AgO (space group P21/c), +1.6% biaxial strain in the (001) plane / PBE / cell volume per atom: 15 Å³/atom [lab value: unstrained AgO (P21/c): volume = 13.33 Å³/atom (diffraction)]
tetragonal Sb2Sc5N7 (space group #119) / PBEsol / density: 4.399 g/cm³ / ⟨dNN⟩: 2.133 Å / unit cell dimension a: 3.610 Å / unit cell dimension c: 32.80 Å / average Sb-site bond length (4 nearest neighbors): 2.252 Å
rhombohedral Sn2Ge3Se3Te2 (space group #160) / PBE / B0: 33 GPa
B4 magnesium monoxide, +1.5% biaxial strain in the (0001) plane / HSE03 / calculated lowest direct bandgap: 4.567 eV [lab value: unstrained MgO (Fm-3m): band gap = 7.8 eV (direct)]
cubic MoCo2 (space group #227), -0.75% uniaxial strain along [001] / LDA / electronic density of states near the Fermi level (within about 0.2 eV): 1.799 states/eV per atom / maximum site-projected spin moment: 0.000 Bohr magnetons
SnWO5 (space group I4mm) / PET-MAD-S 1.6 (machine-learned potential) (remark: without LO-TO splitting) / highest-frequency Γ mode without LO–TO splitting: 1033 cm-1
tetragonal hafnium(IV) oxide (HfO2) (space group #137), +1% biaxial strain in the (001) plane / PBE / lattice strain Δd/d0 of the (001) planes: -0.383 %
MgZn3O4 (space group P3m1), -1.2% biaxial strain in the (0001) plane / SevenNet-0 (machine-learned potential) / cell volume per atom: 12 Å³/atom
hexagonal lithium chloride (LiCl) (space group #186) / PET-OMAD-S+D3(BJ) (machine-learned potential) / relative energy (rocksalt phase = 0): 52.46 meV/atom
trigonal strontium zincate (SrZnO2) (space group #156), at 0.5 GPa / rigid-ion Morse (force field) (remark: doubtful: it relaxed to a cell whose proportions differ from the given one's by over 8%) / cell volume per atom: 17 Å³/atom [lab value: SrZnO2 (Pnma) at ambient pressure: volume = 13.90 Å³/atom (diffraction)]
trigonal Ge2Si3C3Sn2 (space group #156) / rev-vdW-DF2 / heat of formation: 0.4 eV/atom
orthorhombic tin(II) oxide (SnO) (space group #31) / SevenNet-l3i5 (machine-learned potential) (remark: doubtful: it includes the strain energy of another functional's geometry) / energy per atom referenced to the Cmc21 structure: -24.59 meV/atom
SrBi2O4, nanosheet, +1.5% biaxial strain in its plane / LAK / ionization potential (IP): 4.9 eV
monoclinic GeC3Si6 (space group #8), -1% biaxial strain in the (001) plane / PBEsol / unit cell dimension a: 11.28 Å / cell parameter along the b axis: 3.300 Å / unit cell dimension c: 8.469 Å / density: 3.303 g/cm³ / ⟨dNN⟩: 1.892 Å / min. C–1NN distance: 1.569 Å
monoclinic Pd2Ni2GeSi3 (space group #6), +2% biaxial strain in the (001) plane / SevenNet-l3i5 (machine-learned potential) / cell volume per atom: 14 Å³/atom
matlockite-type yttrium oxide chloride / PBE / cell volume per atom: 17 Å³/atom [lab value: volume = 16.75 Å³/atom (diffraction)]
tetragonal BAl3As4 (space group #115) / PET-OMAD-S (machine-learned potential) (remark: without LO-TO splitting) / highest-frequency Γ mode without LO–TO splitting: 570 cm-1
zincblende germanium carbide / GFN1-xTB (tight binding) (remark: without LO-TO splitting) / highest-frequency Γ mode without LO–TO splitting: 600 cm-1
monoclinic ScAl3N4 (space group #8) / PBEsol / heat of formation: -1.5 eV/atom
trigonal WRu3N4 (space group #164), on the lattice of WMo3N4 / r2SCAN / electronic density of states near the Fermi level (within about 0.2 eV): 0.879 states/eV per atom
orthorhombic MnB8C6 (space group #74) / PBE / heat of formation: 0.5 eV/atom
monoclinic Sc5In2N7 (space group #12), -2.25% biaxial strain in the (001) plane, other dimensions held / PW91 (remark: doubtful) / reciprocal of the direction-averaged inverse hole effective mass: 0.486 mₑ
ferroelectric lithium metaniobate (space group #161), +2% uniaxial strain along [11-20] / PBE / CBM effective mass: 1.15 mₑ
monoclinic In5AlN4As2 (space group #8) / PET-OMAD-S (machine-learned potential) / B0: 94 GPa
trigonal MgHgSe2 (space group #156), -2.25% uniaxial strain along [1-100] / HSE06@PBE / calculated lowest direct bandgap: 1.066 eV
monoclinic In2SeS (space group #6), -3% uniaxial strain along [100] / HSE06@PBE / calculated lowest direct bandgap: 1.352 eV
ZrTi2VSi4 (space group Pmmm), at 12 GPa / LDA / electronic density of states near the Fermi level (within about 0.2 eV): 0.561 states/eV per atom
cubic lanthanum aluminium oxide (space group #221), +1.6% uniaxial strain along [111] / r2SCAN / cell volume per atom: 11 Å³/atom [lab value: unstrained LaAlO3 (Pm-3m): volume = 11.11 Å³/atom (diffraction)]
TiS3 (space group P21/m) / GFN1-xTB (tight binding) (remark: doubtful) / reciprocal of the direction-averaged inverse hole effective mass: 1.369 mₑ [lab value: hole mass = 0.37 m_e (along a, nano-ARPES)]
Mg2ZnCl6, nanosheet / HSE06@PBE / calculated band gap: 6.2 eV
monoclinic Ti2PtNiSi4 (space group #6), -1.6% biaxial strain in the (001) plane / PBE / maximum first-shell Si–neighbour separation r_max: 2.935 Å / lattice strain Δd/d0 of the (001) planes: 1.802 %
scheelite-type yttrium orthoarsenate / PBEsol / lowest zone-center optical phonon frequency (negative if imaginary): 148.9 cm-1 / mean electronic dielectric constant ε∞: 4.080 / static refractive index n(0) averaged over directions: 2.020 / double refraction (ne − no): -0.043